First-principles data

formula, space group, case, functional, volume per atom [A^3/atom], experimental value
Sr2Au6In, Fm-3m, -, PET-MAD-S 1.6 (machine-learned potential), 23.9, -
Cu2SiSe4, I-42m, -, r2SCAN meta-GGA, 22.1, -
ScMnCl5, C2/c, -, HISS, 28.9, -
CPb3, Pmmn, -, r2SCAN meta-GGA, 29.0, -
Ge6SnSi3C6, Pm, -, r2SCAN meta-GGA, 14.1, -
B1 GaN, -, +0.75% equibiaxial strain in (110), HSE06 hybrid DFT, 9.4, unstrained GaN (P63mc): volume = 11.52 Å³/atom (diffraction)
CsBiTe2, R3m, -, r2SCAN meta-GGA, 41.5, -
CoPtNi5, R3m, -, GGA-PBEsol, 11.3, -
CsHg2GaTe4, I222, -, GGA-PBEsol, 37.2, -
Ta3CrAl2C2, P3m1, +2% equibiaxial strain in (0001), HSE06 hybrid DFT, 13.7, -
Fe2Pd5Ni3, C2/m, -, EAM (force field), 13.2, -
MgNiZn10, Imm2, -, r2SCAN meta-GGA, 14.0, -
LiNbCoAl, F-43m, -1.6% uniaxial strain along [110], r2SCAN meta-GGA, 12.8, -
Al8SiCN4S2, Amm2, -, GGA-PBEsol, 13.8, -
NiCo4Ge2, R-3m, -0.75% biaxial strain in the (0001) plane, GGA-PBEsol, 11.6, -
CaYB2S6, R-3, -, GGA-PBEsol, 22.2, -